How well do first-principles methods describe NaC3O3N3H3Cl (P63/mmc)?

Volume. Calculations give 11.57 Å³/atom with r2SCAN. In the lab it is 11.62 Å³/atom (298 K, diffraction).